Simulation summary

At the HSE06 level, IrRu4Ag (P3m1, No. 156) shows an electronic DOS in a window of about ±0.2 eV centered on the Fermi energy of 0.648 states/eV per atom.
At the r2SCAN level, Nb2TiSiC4 (P3m1, No. 156) shows a cell parameter a of 3.335 Å, a cell parameter along the c axis of 10.74 Å, a crystal density of 4.973 g/cm^3 and a mean nearest-neighbor separation of 1.997 Å.
According to HSE06, TiNb2WC4 (R3m, No. 160) has a calculated band gap of 0.00 eV.
According to WC, LaCu (P6_3/mmc, No. 194) has a volume of 23.8 Å³/atom.
At the r²SCAN0 level, anticotunnite Li2O shows a calculated lowest direct bandgap of 8.920 eV.
At the r2SCAN level, Mg2Cd3ZnO6 (P2/m) (-1% uniaxial strain along [010]) shows a maximum first-shell O–neighbour separation r_max of 2.544 Å and an average transverse strain of 0.311 %.
According to MACE-MPA-0 (machine-learned potential), ordered PbZnS0.5Se1.5 (Cm, No. 8) has an enthalpy of formation of -0.48 eV atom⁻¹.
At the r2SCAN level, LiTiIrSn (F-43m, No. 216) shows an enthalpy of formation of -0.75 eV atom⁻¹.
Experimentally, unstrained BN (3-layer polytype, R3m) has an optical gap of 5.95 eV (8 K, micro-photoluminescence). According to DD-RSH-CAM, r-BN (R3m, No. 160) (under +4.5% shear between [1-100] and [11-20]) has a calculated band gap of 6.42 eV.
At the r2SCAN level, Ta2GaGe (P6_3/mmc, No. 194) shows a crystal density of 11.64 g/cm^3, a mean nearest-neighbor separation of 2.592 Å, a cell parameter a of 3.609 Å, a cell parameter along the c axis of 12.75 Å and a mean bond length between the Ge site and its 6 nearest neighbours of 2.559 Å.
According to r2SCAN, ordered ZnSe0.125Te0.875 (Pmm2, No. 25) has a volume of 27.8 Å³/atom.
At the PBEsol0 level, RuSbP (Pmn2_1, No. 31) shows a calculated lowest direct bandgap of 2.029 eV.
At the CHGNet 0.3.0 (machine-learned potential) level, RbZnAuTe2 (Cmme) (+2.4% biaxial strain in the (010) plane, other dimensions held) shows an energy relative to the unstrained structure of 3.358 meV atom⁻¹ and an average of the two in-plane principal stresses (tension taken as positive) of 0.586 GPa.
When unstrained Fe (fcc, Fm-3m) is measured, the ordered moment is 0.7 μB (for Fe, metastable fcc phase). According to r2SCAN, Fe (Fm-3m, No. 225) (under +2.4% shear between [001] and [110]) has an electronic DOS in a window of about ±0.2 eV centered on the Fermi energy of 0.771 states/eV per atom, a mean Fermi velocity ⟨vF⟩ of 4.038 10⁵ m/s, a spin polarization near EF of -67.58 %, a maximum spin magnetic moment on a single atom of 2.549 Bohr magnetons and an energy relative to the unstrained structure of 296.3 meV atom⁻¹.
According to HSE06, RbCuF6 (R-3, No. 148) (at the lattice parameters of CsCuF6) has a mean nearest-neighbor separation of 1.931 Å.
According to LDA, MnPtCoSn (F-43m, No. 216) has an electronic DOS in a window of about ±0.2 eV centered on the Fermi energy of 0.901 states/eV per atom, a mean Fermi velocity ⟨vF⟩ of 3.064 10⁵ m/s, a spin polarization near EF of -51.70 % and a maximum spin magnetic moment on a single atom of 3.464 Bohr magnetons.
According to mBJ, K2HgSiTe4 (I-42m, No. 121) (-0.75% axial strain in the [001] direction) has a calculated band gap of 1.33 eV.
At the LDA level, Sr2N (R-3m, No. 166) shows an electronic DOS in a window of about ±0.2 eV centered on the Fermi energy of 0.329 states/eV per atom and a mean Fermi velocity ⟨vF⟩ of 4.583 10⁵ m/s.
According to r²SCAN+rVV10, Ni5GaSe2 (I4/mmm) (-3% biaxial strain in the (001) plane) has an electronic DOS in a window of about ±0.2 eV centered on the Fermi energy of 0.451 states/eV per atom, an energy relative to the unstrained structure of 17.80 meV atom⁻¹ and an average of the two in-plane principal stresses (tension taken as positive) of -7.097 GPa.
Experiment gives Po (Pm-3m) a volume of 37.43 Å³/atom (283 K, diffraction). At the SCAN+rVV10 level, Po (P3_221, No. 154) (remark: doubtful: it relaxed to a cell whose proportions differ from the given one's by over 8%) shows a volume of 35.3 Å³/atom.
According to PBEsol, BaSiN2 (I-42d, No. 122) has a directionally averaged hole effective mass (harmonic mean) of 0.752 m0, a G_VRH of 45.02 GPa, a polycrystalline Young's modulus (Hill) of 122.0 GPa, an elastic stiffness coefficient c11 of 266.1 GPa and an elastic stiffness coefficient c12 of 72.09 GPa.
At the PET-OMat-S (machine-learned potential) level, ordered Cd0.5Hg0.5S0.5Se0.5 (Ima2, No. 46) shows an enthalpy of formation of -0.39 eV atom⁻¹.
According to B1WC, Li2Ba2BiSb (Imma, No. 74) (biaxially strained by +2% in the (001) plane) has a calculated lowest direct bandgap of 1.026 eV.
At the r2SCAN level, Sc2Ni9Ga (P4/mmm, No. 123) (biaxially strained by +2.4% in the (001) plane) shows an electronic DOS in a window of about ±0.4 eV centered on the Fermi energy of 0.630 states/eV per atom, a spin polarization near EF of -54.64 % and a maximum spin magnetic moment on a single atom of 0.444 Bohr magnetons.